Simulation summary

Task: estimate the DFT (r2SCAN) result for xenotime-type lutetium phosphate.
Answer: computed least direct gap 6.87 eV
When it is measured, the optical gap is 8.6 eV (host exciton creation energy).